Lattice thermal conductivity at 300 K: calculated and measured

AgInSe2 (I-42d): expt.: 3 W/(m K) (thermal conductivity, chalcopyrite, 300 K); 0.99 W/(m K) (thermal conductivity, polycrystal, 300 K) | calculated: Boltzmann equation in PET-MAD, on a structure that the potential relaxed and DFT didn't, by the Boltzmann equation in a learned potential 0.67 W/(m K)
kyanite (Al2SiO5) (P-1): expt.: 14.2 W/(m K) (thermal conductivity, kyanite, polycrystal, 298 K); 12.3 W/(m K) (thermal conductivity, polycrystal, 308 K, steady-state); 14.16 W/(m K) (thermal conductivity, kyanite, 293 K) | calculated: Boltzmann equation in the hybrid HSE06, by the Boltzmann equation in HSE06 22.06 W/(m K); Boltzmann equation in PET-MAD, on a structure that the potential relaxed and DFT didn't, by the Boltzmann equation in a learned potential 21.16 W/(m K); Boltzmann equation in r2SCAN 23.4 W/(m K); r2SCAN 23 W/(m K); Boltzmann equation in r2SCAN+rVV10 25.5 W/(m K)
NaF (Fm-3m): expt.: 18.4 W/(m K) (thermal conductivity, 300 K); 10.5 W/(m K) (thermal conductivity, polycrystal, 273 K, pressed at 8000 atm); 22 W/(m K) (thermal conductivity, cubic, single crystal, 250 K); 18.7 W/(m K) (thermal conductivity, 295 K, experimental value quoted from Smirnov) | calculated: Boltzmann equation in PET-MAD, on a structure that the potential relaxed and DFT didn't, by the Boltzmann equation in a learned potential 19.73 W/(m K)
SrCd2Sb2 (P-3m1): expt.: 2 W/(m K) (thermal conductivity, polycrystal, 300 K, less the electrons' part) | calculated: r2SCAN+rVV10 2.6 W/(m K); Boltzmann equation in r2SCAN+rVV10 2.63 W/(m K)
half-Heusler ScNiSb: expt.: 8.1 W/(m K) (thermal conductivity, 295 K, measured total) | calculated: PET-OMAD-S+D3(BJ) (machine-learned potential) 15.6 W/(m K); PET-OMat-S+D3(BJ) (machine-learned potential) 15.8 W/(m K); r2SCAN 14 W/(m K); PBEsol 15.19 W/(m K); Boltzmann equation in the hybrid HSE06 14.4 W/(m K)
KF (Fm-3m): expt.: 7.11 W/(m K) (thermal conductivity, 298 K); 7.1 W/(m K) (thermal conductivity, NaCl structure, 298 K); 7.07 W/(m K) (thermal conductivity, polycrystal, 273 K, pressed compact); 6.43 W/(m K) (thermal conductivity, 300 K) | calculated: Boltzmann equation in PET-MAD, on a structure that the potential relaxed and DFT didn't, by the Boltzmann equation in a learned potential 7.14 W/(m K)
CuFeS2 (I-42d): expt.: 8.19 W/(m K) (thermal conductivity, chalcopyrite, polycrystal, 298 K); 8.42 W/(m K) (thermal conductivity, 298 K, lattice part); 0.065 W/(cm K), or 6.5 W/(m K) (thermal conductivity, chalcopyrite) | calculated: r2SCAN 12 W/(m K)
zircon-type LuVO4 (I41/amd): expt.: 9.77 W/(m K) (thermal conductivity, zircon type, along c); 8 W/(m K) (thermal conductivity, single crystal, along c, undoped, approximate literature average) | calculated: r2SCAN 7.163 W/(m K); PBEsol 6.468 W/(m K); PET-OMAD-S (machine-learned potential) 3.146 W/(m K); Boltzmann equation in r2SCAN+U 6.8 W/(m K); Boltzmann equation in PET-MAD, on a structure that the potential relaxed and DFT didn't, by the Boltzmann equation in a learned potential 6.58 W/(m K)
CuGaS2 (I-42d): expt.: 9.3 W/(m K) (thermal conductivity, 295 K) | calculated: Boltzmann equation in PET-MAD, on a structure that the potential relaxed and DFT didn't, by the Boltzmann equation in a learned potential 7.61 W/(m K)
CuAlO2 (R-3m): expt.: 3.5 W/(m K) (thermal conductivity, delafossite, 298 K, bulk material) | calculated: Boltzmann equation in PET-MAD, on a structure that the potential relaxed and DFT didn't, by the Boltzmann equation in a learned potential 59.76 W/(m K)
2H-MoTe2 (P63/mmc): expt.: 2.5 W/(m K) (thermal conductivity, single crystal, along c, 300 K, TDTR); 19 W/(m K) (thermal conductivity, single crystal, in the basal plane, 300 K, beam-offset TDTR) | calculated: Boltzmann equation in r2SCAN+rVV10 18.05 W/(m K); Boltzmann equation in r2SCAN+D4 18.41 W/(m K); rVV10 13.94 W/(m K); r2SCAN+rVV10 18.59 W/(m K); rev-vdW-DF2 15.88 W/(m K)
TlBiSe2 (R-3m): expt.: 1.1 W/(m K) (thermal conductivity, 300 K, less the electrons' part) | calculated: Boltzmann equation in r2SCAN+rVV10 1.09 W/(m K); r2SCAN+rVV10 1.1 W/(m K)